DFT results

- In2Li3 [No. 166]: AM05 V/N 19 Å^3/atom; vs observed: volume = 19.18 Å³/atom (diffraction)
- Zr5Pb3As [P63/mcm], neutral Pb-on-Zr antisite (7-fold site), 36-atom cell: LDA average DOS within approximately ±0.4 eV of the Fermi level 0.550 states/eV per atom
- Sr3Ca5 [R-3m], (11-20) surface, 6.0 Å film: optB88-vdW (remark: doubtful) average DOS within approximately ±0.2 eV of the Fermi level 1.659 states/eV per atom
- V3WTa2C6 [No. 12]: r2SCAN a-axis length 15.80 Å, b 3.049 Å, cell length c 5.239 Å
- MoAl3Cu2 [Imm2]: EAM (force field) (remark: doubtful: it relaxed to a cell whose proportions differ from the given one's by over 8%) highest zone-center phonon frequency of the computed cell 299.1 cm⁻¹, enthalpy of mixing ΔH_mix from the R32 end members MoAl5 and MoCu5 -84.46 meV atom⁻¹
- karrooite (MgTi2O5) [Cmcm], C substituting for O (next to 2 Mg and 2 Ti), 1 in 30: optB88-vdW net μ_spin per cell 2 Bohr magnetons, largest local magnetic moment (spin contribution) 1.371 Bohr magnetons
- Sc2S [P63/mmc], (10-10) surface, 11.9 Å film: HSEsol average DOS within approximately ±0.2 eV of the Fermi level 0.670 states/eV per atom
- Ga2CoIr [No. 123], Co-site Cu, 1 out of 8: PBEsol (remark: doubtful) net μ_spin per cell 0.000 Bohr magnetons
- ordered In0.8Ga0.2P0.8As0.2(010) slab [No. 44], 8.2 Å thick film: AM05 electron affinity 3.8 eV
- AgAu5In2 [C2]: r2SCAN mass density 14.90 g/cm^3, mean distance to the closest neighbouring atom 2.888 Å, a-axis length 6.031 Å, b 16.91 Å, cell length c 5.778 Å, angle between the a and c axes of the conventional cell 91.10 degrees
- ordered BiOCl0.5Br0.5 [No. 99], isolated sheet, layer count 1: r2SCAN+D3(BJ) (remark: doubtful) m_h* (harmonic average over directions) 1.085 m_0
- titanium diselenide, isolated sheet: r2SCAN work function φ 5.4 eV
- Ru3Ta [No. 194]: PBEsol+DMFT max. long-lived d moment (PM state) 0.127 Bohr magnetons, maximum instantaneous local moment of a d shell 1.537 Bohr magnetons, quasiparticle mass enhancement 1/Z 1.164
- Ga3FeMg2 [No. 194], neutral Mg antisite on the Ga site, 36-site supercell, all Δμ = 0 relative to the elemental phases: HSE06 (remark: doubtful: it includes the strain energy of another functional's geometry) E_form 0.7 eV
- lanthanum aluminum oxide [No. 11]: MACE-MPA-0+D3(BJ) (machine-learned potential) V/N 14 Å^3/atom; vs observed: LaAlO3 (Pm-3m): volume = 11.11 Å³/atom (diffraction)
- Ni2La5Sb [No. 69], Sb-site Sn, 1 out of 4: PBEsol a-axis length 11.26 Å, b 11.28 Å, cell length c 13.49 Å, avg. dopant–NN distance (10 neighbors) 3.363 Å, change in cell volume per atom 0.113 %
- PtHf2Se4Te2, neutral vacant Te site (next to 3 Hf) in a sheet, 27-atom supercell: mTASK (remark: doubtful) ionization potential 5.1 eV
- K4H4SeS3 [P1]: r2SCAN formation energy -0.8 eV per atom
- ordered In0.5Ga0.5Sb(110) slab [No. 26], 7.7 Å thick film: HSE06 (remark: doubtful: it includes the strain energy of another functional's geometry) surface formation energy 0.4 J/m2
- WTiSi [No. 62], Ti-site Nb, 1 out of 8: optB88-vdW average DOS within approximately ±0.4 eV of the Fermi level 0.510 states/eV per atom
- Ga3Zn6Au3Sr2Ba [No. 42]: MACE-MPA-0 (machine-learned potential) K_0 51 GPa
- ordered KRhSe0.5S1.5 [No. 8]: PBEsol K_0 68 GPa
- CaNi2Ga2, (100) film, about 8 Å thick: HSE06 work function φ 3.9 eV
- IrCoY7Te2 [No. 8]: MACE-MPA-0 (machine-learned potential) formation energy -0.8 eV per atom
- Ti2HfSiC4 [No. 156]: HSE06 theoretical largest spacing between adjacent energy levels near the Fermi level 1.350 eV, theoretical HOMO-LUMO gap 1.350 eV
- La4AuBr5 [C2/m]: vdW-DF2 (remark: doubtful: it includes the strain energy of another functional's geometry) formation energy -1.7 eV per atom
- Ru3Nb5 [No. 65]: r2SCAN V/N 16 Å^3/atom
- Zr3AlC2 MAX phase [P63/mmc], Ru substituting for Al, 1 in 6: r2SCAN a-axis length 3.328 Å, cell length c 19.81 Å, change in cell volume per atom -1.170 %
- Ca2Rh [I4/mcm], (101) surface, 11.5 Å film: optB86b-vdW theoretical band gap 0.0 eV
- L12 Ir3Nb, Nb-site Al, 1 out of 8: PBEsol (remark: doubtful) energy of substitution 0.6 eV
- Ru2ZrBa3O9 [No. 194], Ru-site Pb, 1 out of 4: BEEF-vdW average DOS within approximately ±0.4 eV of the Fermi level 0.456 states/eV per atom
- Mg2Au3Bi [P4/mmm], (101) surface, 6.3 Å film: optB88-vdW work function φ 4.0 eV